Calculated properties

Crystal  Space group  System  Functional  Remark  Average volume per atom [A^3/atom]  measured
In2Al4As5Sb  P3m1  +0.5% biaxial strain in the (0001) plane  r²SCAN  -  26  -
AgAl$_{2}$Se$_{4}$  P-42m  -  AM05  -  25  -
CoMgGe  P4/nmm  -  r²SCAN  -  15  -
BaVS3  Pm-3m  at 2 GPa  mBEEF  doubtful  21  BaVS3 (P63/mmc) at ambient pressure: volume 22.06 Å³/atom (diffraction)